Experimentally, HfO2 (P21/c) has a volume of 11.53 Å³/atom (diffraction). r²SCAN predicts that rutile HfO2 (P42/mnm) has a volume per atom of 12 Å³ per atom. GGA-PBEsol predicts that ZrS2 (Pca21) has a me* of 0.81 mₑ. LAK gives a neutral S vacancy (next to 2 Mg and 2 Zn) in MgCdZn2S4 (Amm2) (32-atom cell, from the pure elements) (remark: doubtful: it includes the strain energy of another functional's geometry) an E_form of 4.5 eV. PBE+D3(BJ) gives a freestanding sheet of Bi₂Sb₄Te₉ an E_vac − E_CBM of 4.4 eV. GGA-PBE predicts that cuprite copper(I) oxide(111) (film 10.0 angstroms in thickness) has a surface energy σ of 0.7 J m⁻². GGA-PBE gives Hf incorporated on the Ta sublattice (Hf(Ta)) in D0a TaNi₃ (site fraction 1/8) a substitution energy E_sub of -0.4 eV. r²SCAN predicts that Rb substituting for K in K2Na3Br5 (I4/mmm) (1 in 10) has a substitution energy E_sub of 0.2 eV. HSE06@PBE predicts that BeCdZnSe₃(112̄0) (#156) (film 7.9 angstroms in thickness) has a calculated band gap of 2.9 eV. optB86b-vdW predicts that ordered Ba₀.₅Sr₀.₂₅Ca₀.₂₅NbO₃ (#139) has an electronic density of states near the Fermi level (within about 0.4 eV) of 0.248 states/eV per atom. r²SCAN gives a neutral Nb vacancy in NbWSe4 (P-6m2) (54-atom cell) an electronic density of states near the Fermi level (within about 0.4 eV) of 0.318 states/eV per atom. GGA-PBEsol gives Zr incorporated on the Ta sublattice (Zr(Ta)) in TaWMo₂ (#10) (25% Zr doping) a length of lattice vector a of 2.771 Å, a b of 4.465 Å, a c-axis length of 5.277 Å, an average distance from the dopant site to its 8 nearest neighbors of 2.778 Å and a change in average atomic volume of 0.958 %. GGA-PBE gives Ca₃NSb (#221) a Hill-averaged shear modulus GH of 49.16 GPa, a Hill Young's modulus EH of 114.8 GPa, a C11 of 122.4 GPa, a C12 of 25.24 GPa and a C44 of 49.56 GPa. GGA-PBE gives lithium gallium sulfide (#122) (remark: without LO-TO splitting) a highest-frequency Γ mode without LO–TO splitting of 367 1/cm. In experiments on ZnO (wurtzite, P63mc), the electron affinity is 4.35 eV. GGA-PBEsol predicts that B1 zinc(II) oxide(001) (film 10.7 angstroms in thickness) has an E_vac − E_CBM of 4.4 eV. GW (G0W0 from PBE) gives ordered LiTa₀.₅Nb₀.₅O₃ (#146) a calculated band gap of 5.0 eV. SevenNet-0+D3(BJ) (machine-learned potential) predicts that a freestanding sheet of 1T-hafnium disulphide (3 ML) has an energy of cleavage of 0.4 J m⁻². GGA-PBE predicts that Ag₂ZnSnO₄ (#12) has a lowest zone-centre optic mode frequency (negative when imaginary) of 64.72 1/cm. r²SCAN predicts that YPb₂TaO₆(010) (#38) (film 12.4 angstroms in thickness) has an E_vac − E_CBM of 3.1 eV. GGA-PBE predicts that Cs₂CaZnBr₆ (#225) has a compression modulus of 23 GPa. In experiments on bulk YTaO4 (phase not stated), the optical gap is 5.0 eV (luminescence excitation spectrum). HSE06@PBE gives yttrium tantalate(100) (#4) (film 15.5 angstroms in thickness) a calculated band gap of 4.9 eV. vdW-DF-cx gives Ca₃MgF₈ (#221) a volume per atom of 13 Å³ per atom. LDA (VWN) predicts that RhCo (#187) has an electronic density of states near the Fermi level (within about 0.2 eV) of 1.423 states/eV per atom, an average vF of 3.097 10⁵ m/s, a spin polarisation in the vicinity of the Fermi level of 9.82 % and a maximum spin magnetic moment on a single atom of 1.778 Bohr magnetons. GGA-PBEsol predicts that TiTaAl₄ (#38) (remark: doubtful: it includes the strain energy of another functional's geometry) has a heat of formation of -0.3 eV atom⁻¹. PET-OMat-S (machine-learned potential) gives PdNiSi₂ (#11) (remark: without LO-TO splitting) a highest-frequency Γ mode without LO–TO splitting of 374 1/cm.